DFT results

Within RPBE, L12 Pt3Zn in Pm-3m (remark: doubtful) is found to have a mean carrier speed at the Fermi energy of 4.051 10⁵ m/s.

NaGeNO in Pca21 (+3% shear deformation between [001] and [010]) was studied in PBEsol (remark: doubtful), where its orientationally averaged effective hole mass (harmonic average) equals 2.916 m_0.

MnFe2Ni3 in C2/m (-1% isotropic strain within the (100) plane) was studied in BLYP, where its magnetic moment per atom equals 1.53 μ_B/atom.

Within SevenNet-0 (machine-learned potential), In4Al2AsSb5 in P3m1 (remark: without LO-TO splitting) is found to have a highest-frequency Γ mode without LO–TO splitting of 276 cm^-1.

Within PBEsol, a sheet of ZrTiSe4 (+1% biaxial strain in its plane) is found to have a calculated energy gap of 0.00 eV.

MnCo7 in P4/mmm (+2% isotropic strain within the (110) plane) was studied in PBE (remark: doubtful), where its ΔE vs. the undeformed cell equals 9.602 meV atom⁻¹.

FePt3 in P4/mmm (pressure: 6 GPa) was studied in PBEsol, where its (V − V0)/V0 equals -2.133 %.

Within non-SCC DFTB+LJ (tight binding), hexagonal BN (ε = -2.4% along [1-100], all other strain components zero) (remark: doubtful) is found to have an orientationally averaged effective hole mass (harmonic average) of 0.907 m_0.

HfZr3C3N in R3m was studied in AM05 (remark: doubtful: it includes the strain energy of another functional's geometry), where its formation energy from the elements equals -1.19 eV/atom.

Hf3NbN4 in R-3m was studied in rSCAN (remark: doubtful: it includes the strain energy of another functional's geometry), where its formation energy from the elements equals -1.79 eV/atom.

FeCo2NiB2 in Fmm2 (-1% isotropic strain within the (100) plane) was studied in PBEsol, where its magnetic moment per atom equals 0.63 μ_B/atom.

Mn3AlC in Pm-3m was studied in r²SCAN, where its magnetic moment per atom equals 1.85 μ_B/atom. When it is measured, the saturation moment per atom is 0.726 μB (powder, 77 K, Faraday balance).

Within PBE, TiPt2NiSi4 in Pm ([010] axis strained uniaxially by -2%) is found to have an atomic volume of 14.7 Å³/atom.

Lu4P2O3 in P-6m2 was studied in SevenNet-0+D3(BJ) (machine-learned potential), where its arithmetic mean of the Voigt and Reuss shear moduli equals 27.61 GPa, its VRH Young's modulus equals 76.31 GPa, its elastic tensor component C11 equals 156.7 GPa, its elastic tensor component C12 equals 66.97 GPa, its elastic tensor component C13 equals 79.80 GPa and its elastic tensor component C33 equals 219.2 GPa.

Ge3Sn in P-4m2 was studied in GFN1-xTB (tight binding), where its compression modulus equals 69 GPa.

Ca2PbSnO6 in P4/mmm was studied in SevenNet-0 (machine-learned potential), where its lowest q = 0 optical phonon frequency ν_opt (minus sign if imaginary) equals -169.4 cm^-1.

Within PBEsol, CsKCdSe2 in P-4m2 is found to have a lowest q = 0 optical phonon frequency ν_opt (minus sign if imaginary) of 50.28 cm^-1.

Within PBE+D3(BJ), NbMo2TaS8 in P-6m2 (remark: doubtful) is found to have a N(E) within ~0.4 eV of EF of 0.343 states/eV per atom.

Al2PAs in Cc was studied in PBEsol, where its atomic volume equals 21.7 Å³/atom.

AlB4P5 in R3m was studied in PBE, where its volumetric mass density equals 2.812 g/cm³, its mean NN distance equals 2.003 angstrom, its a equals 3.314 angstrom, its cell parameter along the c axis equals 41.92 angstrom and its average distance from the P site to the atoms in its nearest-neighbour shell equals 2.005 angstrom.

PtNi3 in Pmmm (+2.4% uniaxial strain along [010], other dimensions held) was studied in LDA, where its N(E) within ~0.2 eV of EF equals 1.710 states/eV per atom, its spin polarization near the Fermi level equals -65.48 % and its largest atomic spin magnetic moment equals 0.675 Bohr magnetons.

YSc2N3 in P21/m was studied in SevenNet-l3i5 (machine-learned potential), where its speed of sound (shear waves, polycrystal) equals 5.004 km/s and its Debye temperature from elastic constants equals 707.5 K.

Within PBEsol, B1 RbCl is found to have an atomic volume of 34.9 Å³/atom. As measured, RbCl (Fm-3m) has a volume of 35.60 Å³/atom (diffraction).

Within PBEsol, CsNaMnH6 in F-43m (remark: doubtful) is found to have an orientationally averaged effective hole mass (harmonic average) of 1.594 m_0.

B2 AlRu was studied in PBE, where its elastic tensor component C44 equals 125.4 GPa, its Poisson's ratio (Hill) equals 0.278, its polycrystalline P-wave velocity equals 6.678 km/s, its speed of sound (shear waves, polycrystal) equals 3.705 km/s and its Debye temperature from elastic constants equals 515.3 K. Measurements on it find a Poisson's ratio of 0.28 (polycrystal, experimental column of Table 8).

cubic Laves phase HfNi2 was studied in PBE, where its atomic volume equals 13.9 Å³/atom. As measured, it has a volume of 13.72 Å³/atom (diffraction).

Within PBEsol, LiCuIn2Te4 in I-4 is found to have a me* of 0.08 m_0.

Within PBEsol, a 2D form of PtSe2 is found to have an a of 3.700 angstrom, a mean NN distance of 2.499 angstrom and a z_max − z_min of the atomic positions of 2.593 angstrom.

Within LDA, moissanite-6H (SiC) (starting from the P63mc structure) (remark: doubtful: it includes the strain energy of another functional's geometry) is found to have a formation energy from the elements of -0.28 eV/atom. Experiment gives SiC (P63mc) a formation enthalpy of -65.2 kJ/mol, or -0.338 eV/atom (6H, 298 K).

NaSrTa2O6 in Cmmm was studied in PBEsol, where its N(E) within ~0.2 eV of EF equals 0.171 states/eV per atom.

GeSi3 in C2 was studied in PBE, where its formation energy from the elements equals 0.17 eV/atom.

Within PBEsol, CsCl-type NdCd is found to have a magnetic moment per atom of 1.90 μ_B/atom.